According to PBEsol, GdIr2Si2 in I4/mmm (-2% biaxial strain in the (001) plane) has a density of states within about 0.4 eV of the Fermi energy of 0.363 states/eV per atom, a highest Γ-point phonon frequency of the simulation cell of 482.3 cm^-1, a highest spin magnetic moment among all atomic sites of 7.029 μB, an energy relative to the unstrained structure of 17.11 meV/atom and an average in-plane normal stress (+ tensile, − compressive) of -8.557 GPa. At the LDA level, monoclinic niobium tin platinum telluride NbSn2PtTe8 in P2/m, monoclinic (remark: doubtful: it relaxed to a cell whose proportions differ from the given one's by over 8%) shows a density of states within about 0.4 eV of the Fermi energy of 0.588 states/eV per atom. According to r2SCAN+rVV10, rhombohedral CuInGe2O6 in R3, rhombohedral has a density of states within about 0.4 eV of the Fermi energy of 0.645 states/eV per atom. At the HSE06 level, hexagonal molybdenum gallium carbide Mo3GaC2 in P63/mmc, hexagonal (lattice parameters set to V3GaC2 values) shows a density of states within about 0.4 eV of the Fermi energy of 0.509 states/eV per atom. According to r2SCAN, trigonal Ti2Mo2S5Se3 in P3m1, trigonal has a density of states within about 0.4 eV of the Fermi energy of 0.245 states/eV per atom. According to r2SCAN, tetragonal Ca-Mg-Ag compound Ca3MgAg2 in P4/mmm, tetragonal has a density of states within about 0.4 eV of the Fermi energy of 0.696 states/eV per atom. At the r2SCAN level, rhombohedral Pd-Ag-Au compound Pd4Ag3Au in R-3m, rhombohedral shows a density of states within about 0.4 eV of the Fermi energy of 0.513 states/eV per atom, a highest Γ-point phonon frequency of the simulation cell of 201.1 cm^-1 and a formation energy referenced to the R-3m phases of PdAg and PdAu of -14.64 meV/atom. According to HSE06, tetragonal Co-Ni-Pt-Ga compound Co4NiPtGa6 in I4/mmm, tetragonal (external pressure of 5 GPa) has a density of states within about 0.4 eV of the Fermi energy of 0.200 states/eV per atom. According to N12, Zr3CoAu5Al3 in Imm2 has a density of states within about 0.4 eV of the Fermi energy of 0.377 states/eV per atom. According to MS0, orthorhombic tantalum nickel silicide TaNi2Si2 in Fmmm, orthorhombic has a density of states within about 0.4 eV of the Fermi energy of 0.489 states/eV per atom. According to PBEsol, trigonal V3MoS5Se3 in P3m1, trigonal (lattice parameters set to W3MoS5Se3 values) has a density of states within about 0.4 eV of the Fermi energy of 0.368 states/eV per atom, an electron spin polarization in an energy window around E_F of -15.62 % and a highest spin magnetic moment among all atomic sites of 0.981 μB. According to HSE06+D3(BJ), orthorhombic Hf6TeSe3 in Amm2, orthorhombic has a density of states within about 0.4 eV of the Fermi energy of 0.284 states/eV per atom and a formation energy referenced to the I4/mmm phases of Hf3Te2 and Hf3Se2 of 11.67 meV/atom. According to LDA+SOC, Ti3C2Ga in P63/mmc has a density of states within about 0.4 eV of the Fermi energy of 0.311 states/eV per atom. Experiment gives unstrained CuO (C2/c) an ordered moment of 0.65 μB (for Cu). According to PBEsol+SOC, CuO in Pca21 (on the lattice of SnO) has a density of states within about 0.4 eV of the Fermi energy of 0.781 states/eV per atom, a highest spin magnetic moment among all atomic sites of 0.344 μB and a largest orbital moment magnitude on any atom of 0.023 μB. At the PBEsol level, Zr8CuRuRh2 in I4/mmm shows a density of states within about 0.4 eV of the Fermi energy of 0.787 states/eV per atom. According to rVV10, orthorhombic Sn2S3Te in Pmn21, orthorhombic has a density of states within about 0.4 eV of the Fermi energy of 0.221 states/eV per atom and a highest Γ-point phonon frequency of the simulation cell of 294.1 cm^-1. At the BLYP level, orthorhombic Fe2BiSbO8 in Immm, orthorhombic ([100] axis strained by +2.4%, remaining dimensions unchanged) shows a density of states within about 0.4 eV of the Fermi energy of 0.266 states/eV per atom and a highest spin magnetic moment among all atomic sites of 3.835 μB. According to PBEsol, trigonal In4Al2N3Sb3 in P3m1, trigonal has a density of states within about 0.4 eV of the Fermi energy of 0.265 states/eV per atom, a G_VRH of 17.55 GPa, an E_VRH of 48.43 GPa, a single-crystal elastic constant C11 of 88.02 GPa, a single-crystal elastic constant C12 of 54.43 GPa and a single-crystal elastic constant C13 of 49.37 GPa. At the PBEsol level, trigonal Sn2Ge9Pb in P3m1, trigonal shows a density of states within about 0.4 eV of the Fermi energy of 0.118 states/eV per atom. As measured, unstrained Mn3N2 (I4/mmm) has an ordered moment of 3.4 μB (for Mn, 11 K, neutron powder diffraction). At the HSE06 level, eta-manganese(II) nitride (ε_[001] = -0.8%, uniaxial) shows a density of states within about 0.4 eV of the Fermi energy of 0.153 states/eV per atom, a highest spin magnetic moment among all atomic sites of 3.914 μB, an energy relative to the unstrained structure of 0.774 meV/atom and a uniaxial stress σ (positive in tension) of -2.730 GPa. At the rVV10 level, monoclinic zinc tungsten selenide ZnWSe4 in C2/c, monoclinic shows a density of states within about 0.4 eV of the Fermi energy of 0.291 states/eV per atom. At the AM05 level, tetragonal lanthanum indium scandium telluride LaInSc2Te2 in P4mm, tetragonal shows a density of states within about 0.4 eV of the Fermi energy of 0.948 states/eV per atom. According to r2SCAN, orthorhombic Ta-V-Mn compound TaVMn2 in Cmmm, orthorhombic has a density of states within about 0.4 eV of the Fermi energy of 0.337 states/eV per atom and a highest Γ-point phonon frequency of the simulation cell of 350.8 cm^-1. According to PBEsol, orthorhombic manganese nickel oxide MnNiO2 in Cmmm, orthorhombic has a density of states within about 0.4 eV of the Fermi energy of 0.572 states/eV per atom, an electron spin polarization in an energy window around E_F of 16.83 %, a highest Γ-point phonon frequency of the simulation cell of 448.1 cm^-1 and a highest spin magnetic moment among all atomic sites of 3.832 μB.